DFT results

| Formula | Space group | Case | lab value | Method | Result |
|---|---|---|---|---|---|
| Mg3CdS4 | P-43m | -1.5% uniaxial strain along [001] | - | DFT (LDA) | theoretical energy gap 2.42 eV |
| tetragonal Hf1 In1 Nb1 Zn1 | P4mm, #99 | - | - | HSE03 | c13 80.91 GPa; c33 187.0 GPa; c44 91.57 GPa; Hill-averaged Poisson ratio 0.288; longitudinal wave velocity of the polycrystalline aggregate 4.513 km s⁻¹; polycrystalline shear wave velocity 2.461 km s⁻¹ |
| Al3Cu2 | I4/mmm | at 4 GPa | - | MS-PBEl | mean density of states in a window of roughly ±0.2 eV centred on EF 0.332 states/eV per atom |
| orthorhombic Cs4 Li2 Na2 Se3 Te1 | Fmm2, #42 | at p = 4.5 GPa | - | DFT-PBEsol | cell volume per atom 27.3 A^3/atom |
| tetragonal Al2 As1 Ga1 P2 | I4̄m2, #119 | - | - | PET-OMAD-S (machine-learned potential) | c44 52.34 GPa; Hill-averaged Poisson ratio 0.274; empirically predicted hardness HV 6.104 GPa; longitudinal wave velocity of the polycrystalline aggregate 6.173 km s⁻¹; polycrystalline shear wave velocity 3.442 km s⁻¹; Debye characteristic temperature from elastic data 412.7 K |
| tetragonal Ba1 S2 | I4/mcm, #140 | - | Ba1 S2 (C2/c): band gap 2.72 eV (nanostructure, diffuse reflectance) | DD-PBE0 | theoretical energy gap 2.63 eV |
| wurtzite CdS | - | uniaxial [11̄00] strain of -2.25% | - | DFT (LDA) | E(ε) − E(0) 1.850 meV/atom; longitudinal stress in uniaxial tension (+) or compression (−) -1.056 GPa |
| tetragonal Hg2 S1 Se1 | I4̄2d, #122 | - | - | DFT (LDA) | bulk elastic modulus 62 GPa |
| trigonal Al1 Ga2 Ni2 | P3̄m1, #164 | under biaxial strain of +1% in the (0001) plane | - | hybrid DFT (HSE06) | wavenumber of the lowest-lying optical phonon at the Brillouin zone centre (negative if imaginary) 148.3 cm^-1 |
| orthorhombic Pd2 Pt1 | Cmcm, #63 | uniaxial [001] strain of -1.5% | - | EAM (force field) | cell volume per atom 14.6 A^3/atom |
| HfZrRu2As2 | P-4m2 | - | - | DFT (r2SCAN) | cell volume per atom 18.6 A^3/atom |
| rhombohedral Hf1 Nb1 O6 Pb2 | R3m, #160 | - | - | DFT (LDA) | mean density of states in a window of roughly ±0.2 eV centred on EF 0.416 states/eV per atom |
| AgPbBr3 | Pm | +2.4% biaxial strain in the (001) plane, other dimensions held | - | MACE-MPA-0 (machine-learned potential) | E(ε) − E(0) 4.897 meV/atom; mean biaxial stress (tension positive) 0.766 GPa |
| tetragonal Hg3 Mg3 S4 Se2 | P4mm, #99 | - | - | PET-OMat-S (machine-learned potential) | bulk elastic modulus 58 GPa |
| WAlS4 | C2/m | - | - | DFT-PBEsol | Debye characteristic temperature from elastic data 385.6 K |
| tetragonal F5 Ga1 In2 | I4mm, #107 | uniaxial [110] strain of -1% | - | GW (G0W0@r2SCAN) | theoretical minimum direct energy gap 4.973 eV |